DFT results

Q: What does HSE give for BiSbTeS2 [Pnma]?
A: The computed smallest direct gap is 1.40 eV and the computed band-gap energy (incl. SOC) is 0.92 eV.

Task: estimate the r²SCAN result for RbTi2(PO4)3 [P213].
Answer: modulus of elasticity in shear 64 GPa and tensile modulus 160 GPa

Task: estimate the r2SCAN+rVV10 result for CsNaTa26Bi4 [P4mm].
Answer: weighted surface energy of the Wulff shape 0.45 J/m², percentage area of the main crystallographic form in the equilibrium habit 85 %, flatness of the crystal's equilibrium form 10.13, elongation of the equilibrium morphology 1 and sphericity Ψ of the equilibrium particle shape 0.44

Q: What does r²SCAN give for Hf3Sn2N2 [P-3m1]?
A: The site magnetic moment (max.) is 0.03 μ_B, the magnetisation μ_0M is 0.03 T and the abs(P(E_F)) is 39 %.

Q: What does r²SCAN give for Sc4Hf3ZrFe16 [P-43m]?
A: The site magnetic moment (max.) is 2.49 μ_B, the magnetisation μ_0M is 0.94 T, the abs(P(E_F)) is 6 % and the min(E_non-FM) − E_FM is 190 meV per magnetic atom.

Q: What does r2SCAN+D4 give for SbTe5 [C2]?
A: The computed smallest direct gap is 0.59 eV.

Task: estimate the r²SCAN result for Lu3Ni25 [P3m1].
Answer: modulus of elasticity in shear 87 GPa and tensile modulus 224 GPa

Task: estimate the r2SCAN+rVV10 result for LiBi3O3SICl [P21/m].
Answer: mass per unit volume 7.27 g/cm^3 and cohesive energy of the solid 3.64 eV/atom

Task: estimate the r2SCAN+rVV10 result for NaCaYMgCo3Si3 [P4/nmm].
Answer: mean atomic volume 18 Å^3/atom

Q: What does r²SCAN give for PbHfO4 [P21212]?
A: The mass per unit volume is 9.67 g/cm^3, the energy above the convex hull of competing phases is 32 meV per atom and the cohesive energy of the solid is 5.77 eV/atom.

Q: What does r²SCAN give for NiCr3Ru4(BO3)8 [R-3]?
A: The mean atomic volume is 9 Å^3/atom.

Task: estimate the HSE result for Ag2AlF5 [Immm].
Answer: computed smallest direct gap 3.60 eV and computed band-gap energy (incl. SOC) 3.46 eV

Task: estimate the r²SCAN result for Nb4CoGa [Cmmm].
Answer: average energy of a set of vacancies 2.26 eV

Task: estimate the r2SCAN+rVV10 result for a (101)-oriented surface of CsCdZn3Ga3Al2Te3Se9 [P1].
Answer: surface energy 0.6 J/m²

Task: estimate the GGA-PBEsol result for the (001) surface of ThZrBi [I4/mmm].
Answer: surface energy 1.0 J/m²

Task: estimate the r²SCAN result for Zr(TeO3)2 [P21/c].
Answer: modulus of elasticity in shear 24 GPa and tensile modulus 58 GPa

Q: What does the study of doping limits (r2SCAN, against HSE06's band edges) give for HfSn4O10 [Cmmm]?
A: The p-type doping limit above the VBM is 0.59 eV and the E_C − E_F at the n-type doping limit is -1.76 eV.

Task: estimate the r²SCAN result for Y2AlN3 [C2/c].
Answer: mean atomic volume 13 Å^3/atom

Q: What does r²SCAN give for CsY3Zr5N9 [P3m1]?
A: The mass per unit volume is 6.47 g/cm^3, the energy above the convex hull of competing phases is 44 meV per atom, the cohesive energy of the solid is 6.48 eV/atom and the electronic DOS g(E_F) is 0.18 per eV per atom.

Task: estimate the GGA-PBEsol result for NaCuIn2S4 [I-42m].
Answer: computed smallest direct gap 0.44 eV

Q: What does r2SCAN+rVV10 give for MoZn4In7Sn4Sb15I [P1]?
A: The mass per unit volume is 5.77 g/cm^3, the energy above the convex hull of competing phases is 105 meV per atom and the cohesive energy of the solid is 2.82 eV/atom.

Task: estimate the r²SCAN result for the (11-20) surface of Mg2Mo3O8 [P63mc].
Answer: r2SCAN molecular adsorption energy of H2 -0.16 eV

Q: What does r²SCAN give for Zr3Sn2N2 [R-3m]?
A: The mass per unit volume is 7.61 g/cm^3, the cohesive energy of the solid is 5.92 eV/atom and the electronic DOS g(E_F) is 0.214 per eV per atom.

Task: estimate the r²SCAN result for Ti12O23(O2) [Cm].
Answer: tensile modulus 180 GPa

Task: estimate the r²SCAN result for V3O7 [C2].
Answer: mass per unit volume 3.80 g/cm^3, energy above the convex hull of competing phases 10 meV per atom, cohesive energy of the solid 5.91 eV/atom and electronic DOS g(E_F) 0.09 per eV per atom
In experiments on V3O7 (C2/c), the density is 3.46 g/cm³ (single crystal, macroscopic density).

Q: What does a learned potential, on a structure that the potential relaxed and DFT didn't give for Y8CuHf15N16 [Pmm2]?
A: The mean atomic volume of the structure optimised with a machine-learned potential and not with DFT is 15.22 Å^3/atom, the formation energy from a machine-learning potential on its own relaxed structure without DFT relaxation is -1.453 eV/atom and the ML-potential decomposition energy (negative if stable, structure relaxed by the potential and not by DFT) is 141 meV per atom.

Q: What does r2SCAN, against HSE06's band edges give for a Cl_i center in In2Ti2O7 [C2/m]?
A: The depth of the donor charge transition level from the CBM is 2.89 eV, the deepest defect energy level (above the VBM or below the CBM, whichever is closer) is 1.97 eV and the defect acceptor level above the valence band edge is 1.97 eV.

Q: What does r²SCAN give for a (101)-oriented surface of Ba3SiO5 (tribarium silicate) [I4/mcm]?
A: The surface energy is 0.8 J/m².

Task: estimate the r²SCAN result for AlPO4 [Cmcm].
Answer: modulus of elasticity in shear 103 GPa and tensile modulus 247 GPa
Experiment gives AlPO4 (berlinite, P3121) a shear modulus of 33 GPa (298 K, isotropic average, constant electric field).

Task: estimate the r²SCAN result for ScAu2 [I4/mmm].
Answer: ΔE_f -0.9 eV/atom
Measurements on it find a formation enthalpy of -250.2 kJ/mol (high-temperature direct synthesis calorimetry).

Task: estimate the HSE result for RbAlGeO4 [P31c].
Answer: computed band gap E_g 5.7 eV

Task: estimate the r2SCAN+U result for NiTc2O8 [P213].
Answer: relative volume change on filling with lithium -0.3 %, mean lithium intercalation potential 2.01 V, ΔE vs. competing phases (Li-filled host) 43 meV per atom, incorporated Li content x (atoms/f.u.) 0.25 and avg. E_bind per interstitial Li atom 2.01 eV